First-principles data

cubic spinel ZnIn$_{2}$O$_{4}$ by DFT (PBEsol) → atomic volume 12.7 Å³/atom
AuCu3-type YIn$_{3}$ (Pm$\bar{3}$m), biaxially strained by +1% in the (001) plane by DFT (r2SCAN) → atomic volume 24.9 Å³/atom; vs experiment: unstrained YIn3 (Pm-3m): volume 24.33 Å³/atom (diffraction)
hexagonal MoP, +0.8% uniaxial strain parallel to [0001] by DFT (PBEsol) → atomic volume 14.2 Å³/atom; vs experiment: unstrained MoP (P-6m2): volume 14.35 Å³/atom (diffraction)
tetragonal ScAu$_{2}$ (I4/mmm) by DFT-LDA → atomic volume 17.3 Å³/atom
cubic CaPbF$_{6}$ (Fm$\bar{3}$m) by DFT (PBEsol) → atomic volume 20.0 Å³/atom
cubic VZn$_{3}$ (Pm$\bar{3}$m), at 2 GPa by PET-OMAD-S (machine-learned potential) → atomic volume 13.1 Å³/atom; vs experiment: VZn3 (Pm-3m) at ambient pressure: volume 14.24 Å³/atom (diffraction)
alpha-Ti, at 15 GPa by MEAM (force field) → atomic volume 15.8 Å³/atom; vs experiment: Ti (P63/mmc) at ambient pressure: volume 17.64 Å³/atom (diffraction)
cubic Ta$_{3}$Ag (Pm$\bar{3}$m) by DFT (PBEsol) → atomic volume 17.3 Å³/atom